When UNiSb [P63/mmc] is calculated with LDA (remark: doubtful: this method may have relaxed the cell to another structure than the given one), the mean atomic volume is 17.6 Å³ per atom.
We ran PET-OMat-S (machine-learned potential) on BeMnS2 [I-42d] (at 1.5 GPa) and found that its mean atomic volume is 17.5 Å³ per atom.
When Rh2Co3 [I4/mmm] (under 6 GPa pressure) is calculated with MACE-MPA-0 (machine-learned potential), the mean atomic volume is 12.1 Å³ per atom.
Experiment gives unstrained CsPbCl3 (Pm-3m) a volume of 35.22 Å³/atom (diffraction). When cubic perovskite CsPbCl3 (+0.5% (001) biaxial strain) is calculated with vdW-DF-C09, the mean atomic volume is 35.7 Å³ per atom.
When In2Al6As6BiSb [Cm] is calculated with HSE06, the mean atomic volume is 26.0 Å³ per atom.
When In3Al2Sb3As2 [Cm] (-1% biaxial strain in the (001) plane) is calculated with HSE06, the mean atomic volume is 29.4 Å³ per atom.
We ran HSE06 on Sr4CuAg3Zn2 [Cm] (+1% (001) biaxial strain) and found that its mean atomic volume is 28.1 Å³ per atom.
When NaAlSe2 (C2/c) is measured, the volume is 24.88 Å³/atom (diffraction). When NaAlSe2 [I-42d] is calculated with PBEsol, the mean atomic volume is 25.8 Å³ per atom.
We ran PET-MAD-S 1.6 (machine-learned potential) on Hf5Cd4Al [P4/mmm] (+1.5% biaxial strain in the (001) plane) and found that its mean atomic volume is 20.5 Å³ per atom.
When Y2NbVO8 [I-4m2] (+1% biaxial strain in the (110) plane) is calculated with HSE06, the mean atomic volume is 14.0 Å³ per atom.
When MnGaGe [P4/nmm] (spin-restricted) is calculated with r²SCAN, the mean atomic volume is 14.5 Å³ per atom.
When NbPt5Zn2 [I4/mmm] (-1% (001) biaxial strain) is calculated with r²SCAN, the mean atomic volume is 14.9 Å³ per atom.
When Mg3Y2Lu2Co2 [C2/m] (ordering with C2/m symmetry, 42% of pairs unlike) is calculated with r²SCAN, the mean atomic volume is 23.1 Å³ per atom.
We ran r²SCAN on Cs4RbKBi2 [P-6m2] and found that its mean atomic volume is 54.9 Å³ per atom.
We ran SevenNet-l3i5 (machine-learned potential) on Cr5Al2C3 [R-3m] and found that its mean atomic volume is 10.7 Å³ per atom.
When PdAu6Al [I4/mmm] is calculated with PET-OMat-S (machine-learned potential), the mean atomic volume is 17.2 Å³ per atom.
We ran MACE-MPA-0+D3(BJ) (machine-learned potential) on Cu2CaGeTe4 [I-4] and found that its mean atomic volume is 30.0 Å³ per atom.
When Pt2PdMn3 [P3m1] (no spin) is calculated with PBEsol, the mean atomic volume is 12.8 Å³ per atom.
When Rh5TlAl4 [P4/mmm] is calculated with PET-OMAD-S (machine-learned potential), the mean atomic volume is 14.0 Å³ per atom.
When Hf2WRu3Si3 [Amm2] is calculated with r²SCAN, the mean atomic volume is 14.9 Å³ per atom.
We ran r²SCAN on BaCaHgAs2 [Cmc21] and found that its mean atomic volume is 28.4 Å³ per atom.
When Ag2UO4 [Cmmm] is calculated with PBEsol, the mean atomic volume is 16.0 Å³ per atom.
We ran rev-vdW-DF2 on SnSi3O6 [R3] (ordering with R3 symmetry, 46% of pairs unlike) and found that its mean atomic volume is 13.1 Å³ per atom.
When KNaSr2Cl6 [R3] (-1.6% biaxial strain in the (10-10) plane) is calculated with PET-OMAD-S (machine-learned potential), the mean atomic volume is 30.0 Å³ per atom.